Simulation summary

SnCd2ZnSe4 [P1] by SCAN -> calculated lowest direct band-gap energy E<sub>dir</sub> 1.592 eV
scheelite-type yttrium vanadate by optB88-vdW -> calculated lowest direct band-gap energy E<sub>dir</sub> 2.842 eV; vs experiment: YVO4 (I41/amd): band gap 3.8 eV
kesterite copper zinc tin selenide [I-4, tetragonal], uniaxially strained by -3% along [100], zero transverse strain by HSE06 -> calculated lowest direct band-gap energy E<sub>dir</sub> 0.824 eV; vs experiment: unstrained Cu2ZnSnSe4 (tetragonal (kesterite or stannite), I-4): band gap 0.93 eV (300 K, spectroscopic ellipsometry)
B1 barium monosulfide, +0.8% (111) biaxial strain by PBEsol -> calculated lowest direct band-gap energy E<sub>dir</sub> 2.134 eV; vs experiment: unstrained BaS (NaCl type, Fm-3m): smallest direct gap 3.94 eV (single crystal, 2 K, direct gap at X point)
Sn<sub>2</sub>SeTe [Cm, monoclinic], -1% [100] uniaxial strain by B3LYP -> calculated lowest direct band-gap energy E<sub>dir</sub> 1.663 eV
SrLi2S2 [I41/amd] by v2-sregTM -> calculated lowest direct band-gap energy E<sub>dir</sub> 3.175 eV
WS<sub>2</sub> (tungsten(IV) sulfide) [P-6m2, hexagonal], +1.5% (0001) biaxial strain by HLE17 -> calculated lowest direct band-gap energy E<sub>dir</sub> 1.606 eV; vs experiment: unstrained WS2 (phase not stated): smallest direct gap 1.93 eV (single crystal, 5 K, exciton transition at K point, optical absorption)
BeHg<sub>3</sub>S<sub>4</sub> [P-43m, cubic], 2 GPa by rSCAN -> calculated lowest direct band-gap energy E<sub>dir</sub> 0.997 eV
Ga<sub>2</sub>PAs [Cm, monoclinic] by evGW0@r²SCAN -> calculated lowest direct band-gap energy E<sub>dir</sub> 2.203 eV; vs experiment: GaP0.5As0.5 (alloy, F-43m): smallest direct gap 2.04 eV (polycrystal, 1e+17 carriers per cm³, 300 K, electroreflectance)
Pb4STe3 [R-3m], +3% biaxial strain in the (0001) plane by HSE06 -> calculated lowest direct band-gap energy E<sub>dir</sub> 0.878 eV
C<sub>2</sub>H<sub>8</sub>Cl<sub>2</sub>N<sub>4</sub>O<sub>2</sub>Zn [P-1, triclinic] by DD-RSH-CAM -> calculated lowest direct band-gap energy E<sub>dir</sub> 8.982 eV
NaGaO<sub>2</sub> (sodium metagallate) [R-3m, rhombohedral], fixed AgGaO<sub>2</sub> cell by DD-r²SCANH -> calculated lowest direct band-gap energy E<sub>dir</sub> 3.899 eV
GaBP2 [R3m] by r²SCAN0 -> calculated lowest direct band-gap energy E<sub>dir</sub> 2.604 eV
SrSbAsO<sub>6</sub> [P312, trigonal] by HSE06 -> calculated lowest direct band-gap energy E<sub>dir</sub> 5.169 eV, median optical transition energy 11.94 eV
NaLiRaSnSe<sub>4</sub> [I-4, tetragonal], -2.4% (001) biaxial strain by DD-r²SCANH -> calculated lowest direct band-gap energy E<sub>dir</sub> 3.553 eV, median optical transition energy 7.090 eV
Ac2SeTeCl2 [P-3m1] by M06-SX -> calculated lowest direct band-gap energy E<sub>dir</sub> 1.671 eV, harmonic average of the effective mass of holes over crystal directions 0.383 m0
Mg<sub>2</sub>GeO<sub>4</sub> (magnesium orthogermanate) [I-42d, tetragonal] by HSE06 -> calculated lowest direct band-gap energy E<sub>dir</sub> 5.165 eV; vs experiment: Mg2GeO4 (spinel, Fd-3m): optical gap 5.1 eV (film, spectroscopic ellipsometry)
Mg<sub>2</sub>PbSe<sub>2</sub>Te [Cmc2<sub>1</sub>, orthorhombic], fixed Mg<sub>2</sub>CdSe<sub>2</sub>Te cell by LMBJ -> calculated lowest direct band-gap energy E<sub>dir</sub> 2.489 eV
AlGeTe<sub>3</sub> [P-31m, trigonal] by HSE06+D3(BJ) -> calculated lowest direct band-gap energy E<sub>dir</sub> 1.768 eV
C<sub>4</sub>H<sub>9</sub>N [P2<sub>1</sub>/c, monoclinic], +4.5% [100]/[010] shear strain by r²SCAN+D3(BJ) (remark: doubtful: the cell may not be fully relaxed) -> calculated lowest direct band-gap energy E<sub>dir</sub> 4.620 eV
Mg<sub>2</sub>AgAlTe<sub>4</sub> [I-42m, tetragonal], -1.5% (100) biaxial strain by BEEF-vdW -> calculated lowest direct band-gap energy E<sub>dir</sub> 1.725 eV
β-indium(II) selenide [P6<sub>3</sub>/mmc, hexagonal] by LDA (VWN) -> calculated lowest direct band-gap energy E<sub>dir</sub> 0.277 eV; vs experiment: band gap 1.28 eV
FrKNaP [P-3m1, trigonal] by HSE06 -> calculated lowest direct band-gap energy E<sub>dir</sub> 0.377 eV, Hill shear modulus 4.13 GPa, E<sub>Hill</sub> 9.99 GPa, elastic modulus C<sub>11</sub> 28.80 GPa, elastic modulus C<sub>12</sub> 7.76 GPa, elastic modulus C<sub>13</sub> 1.52 GPa
FeC<sub>4</sub>N<sub>6</sub> [P4<sub>2</sub>/mnm, tetragonal] by SCAN+rVV10 -> calculated lowest direct band-gap energy E<sub>dir</sub> 1.840 eV
Sn<sub>4</sub>H<sub>8</sub>N<sub>2</sub>S<sub>2</sub> [C2/c, monoclinic] by HSE06 -> calculated lowest direct band-gap energy E<sub>dir</sub> 2.815 eV, harmonic average of the effective mass of holes over crystal directions 2.304 m0
C4H4O2 [P21] by HISS -> calculated lowest direct band-gap energy E<sub>dir</sub> 5.714 eV
ZnTiF<sub>6</sub> (zinc fluorotitanate) [Fm-3m, cubic] by PBEsol -> calculated lowest direct band-gap energy E<sub>dir</sub> 4.341 eV
ZrSeTe [I2<sub>1</sub>2<sub>1</sub>2<sub>1</sub>, orthorhombic] by M06-2X -> calculated lowest direct band-gap energy E<sub>dir</sub> 4.191 eV, median optical transition energy 6.881 eV
Bi2Si3O9 [P63/m], at 2 GPa by DD-RSH-CAM -> calculated lowest direct band-gap energy E<sub>dir</sub> 6.394 eV
AgInTe2 [I-42d], at 4 GPa by HSE12 -> calculated lowest direct band-gap energy E<sub>dir</sub> 1.455 eV; vs experiment: AgInTe2 (I-42d) at ambient pressure: smallest direct gap 1.12 eV (300 K, absorption)
Rb<sub>2</sub>CuAuCl<sub>2</sub>Br<sub>4</sub> [I4/mmm, tetragonal], 0.5 GPa by HSE06 -> calculated lowest direct band-gap energy E<sub>dir</sub> 1.135 eV
InSb<sub>3</sub>S<sub>2</sub>Te<sub>4</sub> [Pm, monoclinic], (001)-plane biaxial strain: +2%, cell clamped out of plane by rev-vdW-DF2 -> calculated lowest direct band-gap energy E<sub>dir</sub> 0.611 eV